First-principles data

We ran HISS on Ta2TiMoSi4 [Pmm2] and found that its average volume per atom is 15.0 Å³ per atom.
We ran r²SCAN on the barium strontium gold germanide BaSrAuGe [R3m] and found that its average volume per atom is 38.4 Å³ per atom.
When ordered Cd0.8Hg0.2Te [Imm2] is calculated with GGA-PBEsol, the hole effective mass (harmonic mean over directions) is 0.081 m0, the G_VRH is 14.16 GPa, the VRH-averaged elastic modulus E is 38.14 GPa, the polycrystalline Poisson's ratio ν (Hill average) is 0.347 and the speed of sound (longitudinal, polycrystalline) is 3.107 km/s.
When Nb (niobium metal) [Fd-3m] is calculated with AM05, the average volume per atom is 18.5 Å³ per atom. Measurements on Nb (Im-3m) find a volume of 18.56 Å³/atom (diffraction).
We ran GGA-PBEsol on the silver lithium gallium fluoride Ag2LiGaF6 [Fm-3m] and found that its bulk elastic modulus is 72 GPa.
When the Ba-In-Pd-Cd compound BaInPdCd [R3m] is calculated with LDA, the formation energy is -0.48 eV/atom.
When BaScLiSSe2 [Cmcm] (+1% isotropic strain within the (100) plane) is calculated with GGA-PBEsol, the static dielectric constant κ is 18.6.
When Lu3ScC2Cl4 [Pm] is calculated with r²SCAN+D3(BJ), the formation energy is -1.89 eV/atom.
We ran r²SCAN on fergusonite lutetium tantalate [C2/c] (-1% uniaxial strain parallel to [001]) (remark: without LO-TO splitting) and found that its highest optical phonon frequency at Γ is 829 cm-1.
When Heusler Co2MnGa (-1% isotropic strain within the (111) plane) is calculated with PET-OMat-S (machine-learned potential) (remark: without LO-TO splitting), the highest optical phonon frequency at Γ is 273 cm-1. Measurements on Co2MnGa (Fm-3m) find a highest zone-centre phonon of 260 cm⁻¹ (film, room-temperature infrared reflectance and transmittance).
We ran B3LYP on monoclinic Cu2SiS3 (+3% isotropic strain within the (001) plane) and found that its calculated direct band gap is 2.722 eV. In the lab, unstrained Cu2SiS3 (Cc) shows a band gap of 2.56 eV (powder).
When the Ag-Sc-Sn compound Ag2ScSn [P4/mmm] is calculated with PET-OMat-S (machine-learned potential), the average volume per atom is 20.3 Å³ per atom.
We ran SevenNet-l3i5 (machine-learned potential) on Mg2ZnCdPt2O8 [Imm2] and found that its polycrystalline transverse sound velocity is 2.431 km/s and its Debye temperature derived from elastic moduli is 354.8 K.
When zinc-blende mercuric selenide [F-43m] (-0.5% uniaxial strain parallel to [111]) is calculated with r²SCAN, the average volume per atom is 29.5 Å³ per atom. As measured, unstrained HgSe (F-43m) has a volume of 28.07 Å³/atom (diffraction).
When MgAs2O6 [P-31m] is calculated with GGA-PBEsol, the frequency of the lowest Γ-point optical mode (negative values denote imaginary frequencies) is 190.7 cm-1, the ε∞ (isotropic average) is 3.730, the mean phonon thermal conductivity κph at a temperature of 300 K is 17.05 W m-1 K-1, the lattice thermal conductivity perpendicular to the c axis at 300 K is 21.61 W m-1 K-1, the phonon thermal conductivity along the c-axis at 300 K is 7.932 W m-1 K-1 and the mean phonon thermal conductivity κph at 300 K, excluding phonon-isotope scattering is 17.18 W m-1 K-1.
We ran r²SCAN on the Ag-Cu-Zn-Al compound AgCuZnAl [F-43m] and found that its ρ is 7.682 g/cm3, its average nearest-neighbour interatomic distance is 2.646 Å, its unit-cell parameter a is 6.110 Å and its average nearest-neighbor distance at the 8-coordinate Ag site is 2.646 Å.
We ran GGA-PBEsol on Ge2AlGa3O8 [P1] (remark: doubtful) and found that its electron band mass is 1.60 m0.
We ran GGA-PBEsol on the rubidium scandium oxide RbScO2 [P63/mmc] (P = 1.5 GPa) and found that its frequency of the lowest Γ-point optical mode (negative values denote imaginary frequencies) is 72.30 cm-1.
When the indium nitride In3N2 [R-3m] is calculated with HSE06+D3(BJ), the frequency of the lowest Γ-point optical mode (negative values denote imaginary frequencies) is 82.53 cm-1.
We ran MACE-MPA-0 (machine-learned potential) on Na2ScO6Br [R-3] (in the Na2ScO6I lattice) and found that its frequency of the lowest Γ-point optical mode (negative values denote imaginary frequencies) is 35.20 cm-1.
When FeF4 [Cmmm] (-0.75% uniaxial strain along [100]) is calculated with rVV10 (remark: not the ground state), the net spin moment is 0.00 μB/atom.
When SiCl2 [Pnma] is calculated with rVV10, the average volume per atom is 27.0 Å³ per atom. In experiments on SiCl2 (C2/c), the volume is 30.35 Å³/atom (293 K, diffraction).
We ran GGA-PBEsol on Nb2C (niobium subcarbide) [Pnnm] and found that its electron-phonon resistivity at 300 K is 18.7 μΩ·cm. In the lab, Nb2C (hcp, P63/mmc) shows a resistivity of 65 μΩ cm (298 K).
When the barium indium oxide Ba3In2O6 [I4/mmm] (+1% isotropic strain within the (110) plane) is calculated with r²SCAN (remark: without LO-TO splitting), the highest optical phonon frequency at Γ is 553 cm-1.